DFT results

We ran rev-vdW-DF2 on MoWSe3Te (P3m1, #156) (-0.8% biaxial strain in the (0001) plane) and found that its lattice parameter a is 3.334 Å, its c is 13.35 Å, its mass per unit volume is 8.328 g/cc, its mean distance to the closest neighbouring atom is 2.574 Å, its minimum distance from W to its nearest neighbors is 2.544 Å and its maximum first-shell W–neighbour separation r_max is 2.717 Å.

When hexagonal Li3P (P6_3/mmc, #194) (-0.5% biaxial strain in the (11-20) plane) is calculated with HSE06, the computed bandgap is 1.36 eV.

When Zr2NbN3 (P-3m1, #164) is calculated with PET-OMAD-S (machine-learned potential), the average volume per atom is 11.3 A^3/atom.

When VAlCd4O8 (P2/m, #10) is calculated with SevenNet-l3i5 (machine-learned potential), the bulk modulus is 132 GPa.

We ran LDA on MoSnS4 (P-6m2, #187) (-1% biaxial strain in the (0001) plane) and found that its energy difference ΔE with respect to the unstrained lattice is 3.161 meV atom⁻¹ and its average in-plane stress (tensile positive) is -2.633 GPa.

We ran rSCAN on Pd2HfTe4Se2 (P3m1, #156) (-0.8% biaxial strain in the (0001) plane) and found that its density of states within about 0.2 eV of the Fermi energy is 0.451 states/eV per atom.

When Sn2Ni3Sb2 (Cm, #8) (+2% biaxial strain in the (001) plane) is calculated with SevenNet-0 (machine-learned potential), the energy difference ΔE with respect to the unstrained lattice is 3.282 meV atom⁻¹ and the average in-plane stress (tensile positive) is 1.466 GPa.

We ran PBE0@PBE on NbTaNa2O6 (Pm, #6) and found that its computed bandgap is 4.63 eV.

We ran PET-OMat-S (machine-learned potential) on Co2IrTa (P4/mmm, #123) and found that its softest optical mode frequency at q = 0 (negative if unstable) is 120.6 1/cm.

When Al2InBP4 (P3m1, #156) (-0.75% uniaxial strain along [0001]) is calculated with PET-OMAD-S (machine-learned potential), the average volume per atom is 19.2 A^3/atom.

We ran PBE+D3 on beta-Si3N4 (+0.75% shear strain between [11-20] and [1-100]) and found that its computed bandgap is 4.06 eV. In the lab, unstrained Si3N4 (amorphous) shows a band gap of 5.0 eV (approximate value).

We ran LDA on wurtzite-stannite Cu2MgSiSe4 and found that its electron band mass is 0.11 m_0.

When CuMn3Sr2O6 (Fmmm, #69) is calculated with PBE+U, the average volume per atom is 13.6 A^3/atom.

We ran LAK on Sb6AlP4As3 (R3m, #160) and found that its density of states within about 0.4 eV of the Fermi energy is 0.149 states/eV per atom.

We ran PBEsol on Mg2ZnPb2 (P2/c) (on the lattice of Mg2ZnSn2) (remark: doubtful) and found that its density of states within about 0.2 eV of the Fermi energy is 0.432 states/eV per atom.

When NiSi2 (Fm-3m, #225) is calculated with PET-OMAD-S (machine-learned potential) (remark: without LO-TO splitting), the highest optical phonon frequency at Γ is 315 1/cm.

When GaNaTe2 (I4/mcm, #140) (at 1 GPa) is calculated with r2SCAN, the hole conductivity effective mass (directional harmonic mean) is 0.479 m_0.

We ran PBEsol on PdNiGeSi (Pmn21) and found that its density of states within about 0.2 eV of the Fermi energy is 0.259 states/eV per atom.

We ran PBEsol on NaInClBr (P4mm) and found that its mass per unit volume is 4.133 g/cc, its mean distance to the closest neighbouring atom is 3.068 Å, its lattice parameter a is 3.651 Å, its c is 7.630 Å and its average nearest-neighbor distance at the 14-coordinate Na site is 3.378 Å.

We ran PBE on AlGa3N4 (P3m1, #156) (+2% uniaxial strain along [0001]) and found that its lattice parameter a is 3.184 Å, its c is 10.60 Å, its mass per unit volume is 5.214 g/cc, its mean distance to the closest neighbouring atom is 1.950 Å, its minimum distance from N to its nearest neighbors is 1.927 Å and its maximum first-shell N–neighbour separation r_max is 2.007 Å.

We ran LDA+U on NiPS3 (C2/m) (+1% biaxial strain in the (001) plane) and found that its largest atomic spin magnetic moment is 1.388 μ_B. Measurements on unstrained NiPS3 (monoclinic layered honeycomb, C2/m) find an ordered moment of 1.05 μB (for Ni, quoted from earlier experiment).

We ran MACE-MPA-0+D3(BJ) (machine-learned potential) on layered perovskite Cs3Sb2Br9 (+1% uniaxial strain along [1-100]) (remark: without LO-TO splitting) and found that its highest optical phonon frequency at Γ is 213 1/cm. When unstrained Cs3Sb2Br9 (trigonal layered halide perovskite, P-3m1) is measured, the highest zone-centre phonon is 210.9 cm⁻¹ (powder, Raman scattering).

When AlZnLiF6 (P312, #149) is calculated with PBEsol (remark: without LO-TO splitting), the highest optical phonon frequency at Γ is 563 1/cm.

When RuCo2Si6 (Immm) (at 10 GPa) is calculated with PBEsol, the average volume per atom is 12.6 A^3/atom.

When Mn2SnTiO6 (R3) is calculated with rigid-ion Morse (force field), the modulus of rigidity (Hill average) is 68.34 GPa, the Young's modulus (Voigt–Reuss–Hill average) is 176.3 GPa, the elastic constant C11 is 279.0 GPa, the elastic constant C12 is 110.6 GPa, the elastic constant C13 is 74.14 GPa and the elastic constant C33 is 205.1 GPa.

When PbGaAg4Mn2 (R-3m, #166) is calculated with PET-OMat-S (machine-learned potential), the softest optical mode frequency at q = 0 (negative if unstable) is 34.25 1/cm.

When Ga2InScO6 (Cm, #8) is calculated with HSE06, the computed minimum vertical band gap is 3.545 eV.

We ran r2SCAN on a freestanding sheet of Nb2PdSe6 and found that its work function φ is 5.33 eV.

When SnTiC2 (R-3m) (at 1.5 GPa) is calculated with WC, the computed bandgap is 0.00 eV.

When Ge3Si13 (Pm, #6) (-1.5% biaxial strain in the (001) plane) is calculated with PBE, the average volume per atom is 20.6 A^3/atom.

We ran MACE-MPA-0+D3(BJ) (machine-learned potential) on GaInO3 II (+1.5% uniaxial strain along [0001]) and found that its energy difference ΔE with respect to the unstrained lattice is 1.551 meV atom⁻¹ and its longitudinal stress in uniaxial tension (+) or compression (−) is 2.817 GPa.

We ran GFN1-xTB (tight binding) on GaInPAs (P3m1, #156) (at 4 GPa) (remark: without LO-TO splitting) and found that its highest optical phonon frequency at Γ is 348 1/cm.